Compound; Symmetry; System; Method; Remark; Result; measured
LiAuTe; Fddd; -; MACE-MPA-0 (machine-learned potential); without LO-TO splitting; highest-frequency Γ mode without LO–TO splitting 291 cm⁻¹; -
TlSbGe₂N₄; I4̄, no. 82; -; DFT (PBEsol); doubtful; heat of formation 0.34 eV/atom; -
Al₅GaP₆; P31m, no. 157; -; optB88-vdW; doubtful: it includes the strain energy of another functional's geometry; heat of formation -0.69 eV/atom; -
SnSi11; Cm; -; GFN1-xTB (tight binding); doubtful: the gap is so narrow that the bands may be inverted; hole effective mass (harmonic mean over directions) 0.307 m₀; -
Mg₃Cu₂O₅; Immm, no. 71; -; MACE-MPA-0 (machine-learned potential); -; heat of formation -1.87 eV/atom; -
Li₂VGaO₄; P2/m, no. 10; -; SevenNet-0 (machine-learned potential); -; cell volume per atom 9.4 Å³ per atom; -
stannite-type CFTSe; -; +0.5% (001) biaxial strain; SevenNet-l3i5 (machine-learned potential); -; cell volume per atom 23.6 Å³ per atom; -
indium nitride; -; -; hybrid DFT (HSE06); -; calculated energy band gap 0.60 eV; band gap = 0.7 eV (300 K, direct)
Ca₂NdIn; Fm3̄m, no. 225; -; MACE-MPA-0 (machine-learned potential); -; heat of formation -0.09 eV/atom; -
ordered GaP₀.₄As₀.₆; Imm2, no. 44; -2% [010] uniaxial strain; PET-OMAD-S (machine-learned potential); -; "E(ε) − E(0) 2.983 meV per atom; uniaxial stress (tension positive) -2.227 GPa"; -
ordered Ga₀.₅Al₀.₅P; Cm, no. 8; -; DFT (PBE); -; "cell length a 20.16 Å; b 3.887 Å; c 6.389 Å; mass density 3.157 g/cm3; mean distance to the closest neighbouring atom 2.380 Å; ∠(a, c) of the conventional cell 90.00 degrees"; -
GaAl4As5; Imm2; -; DFT (PBEsol); -; hole effective mass (harmonic mean over directions) 0.203 m₀; -
AuCrS₂; P3̄m1, no. 164; -; MACE-MPA-0 (machine-learned potential); -; cell volume per atom 17.4 Å³ per atom; AuCrS2 (R3m): volume = 18.78 Å³/atom (diffraction)
Li₂NbPO₆; R3, no. 146; -; DFT (PBEsol); -; calculated Eg^dir 3.396 eV; -
FeCoPd; P3m1, no. 156; -; revTPSS; -; total magnetic moment per atom 1.60 Bohr magnetons per atom; -
TeO₂Se; P4/mmm, no. 123; -; PET-OMat-S (machine-learned potential); -; lowest Γ-point phonon frequency excluding acoustic modes (imaginary reported as negative) -163.7 cm⁻¹; -
Ti₂MoRu₃Si₃; Amm2, no. 38; -; PET-OMAD-S (machine-learned potential); -; heat of formation -0.72 eV/atom; -
ZrTa₂NbN₄; Cmmm, no. 65; -; DFT (r2SCAN); -; calculated energy band gap 0.00 eV; -
α-tin; Fd3̄m, no. 227; -; DFT (r2SCAN); -; cell volume per atom 35.4 Å³ per atom; volume = 34.19 Å³/atom (diffraction)
ScGe₂SbSe₅; -; nanosheet, -3% equibiaxial in-plane strain; DFT (PBEsol); -; "E(ε) − E(0) 15.59 meV per atom; mean in-plane 2D stress (positive = tensile) -5.810 N/m"; -
SrCu₂O₂; I4₁/amd, no. 141; +1% (110) biaxial strain; rigid-ion Morse (force field); doubtful: it relaxed to a cell whose proportions differ from the given one's by over 8%; "E(ε) − E(0) 1.076 meV per atom; mean biaxial stress (tension positive) 1.255 GPa"; -
CuAlSb₂P₂; C2, no. 5; -; MACE-MPA-0 (machine-learned potential); -; bulk elastic modulus 42 GPa; -
AuAlCl₄; C2/m, no. 12; at 1 GPa; PBE+D3(BJ); -; CBM effective mass 0.46 m₀; -
anatase titanium dioxide; I4₁/amd, no. 141; +3% (001) biaxial strain; DFT (PBEsol); doubtful; lowest Γ-point phonon frequency excluding acoustic modes (imaginary reported as negative) 46.57 cm⁻¹; -
BaAl2ZrO6; I-42m; -; revPBE; -; hole effective mass (harmonic mean over directions) 0.999 m₀; -
TiMo2NiGe8; Pm; -2% biaxial strain in the (010) plane; DFT (PBE); -; "largest Ti–ligand distance in the first coordination shell 2.724 Å; strain component in the direction normal to (010) 1.515 %"; -
ordered W₀.₅Mo₀.₅N; P3̄m1, no. 164; -; PBE+SOC; -; "N(E) within ~0.2 eV of EF 0.453 states/eV per atom; mean carrier speed at the Fermi energy 7.094 10⁵ m/s"; -
MgGaAlO₄; Imma, no. 74; -1.5% (001) biaxial strain; DFT (PBEsol); -; "cell length a 5.694 Å; b 5.770 Å; c 8.400 Å; mass density 4.453 g/cm3; mean distance to the closest neighbouring atom 1.936 Å; shortest center-to-vertex distance in the Al coordination polyhedron 1.921 Å"; -
La₂RuAlO₆; I4/m, no. 87; -; LDA+U; -; "N(E) within ~0.2 eV of EF 0.479 states/eV per atom; spin polarisation of the electronic states near the Fermi level -74.12 %; maximum site-projected spin moment 0.718 Bohr magnetons"; -
ZrWMnOs; I4̄m2, no. 119; -; DFT (PBE); -; total magnetic moment per atom 0.00 Bohr magnetons per atom; -
Ti₄Co₇Ge₃Si₃; R3m, no. 160; -3% (0001) biaxial strain; PET-OMat-S (machine-learned potential); -; cell volume per atom 12.3 Å³ per atom; -
protactinium oxytribromide; C2/m, no. 12; -; CHGNet 0.3.0+D3(BJ) (machine-learned potential); without LO-TO splitting; highest-frequency Γ mode without LO–TO splitting 470 cm⁻¹; -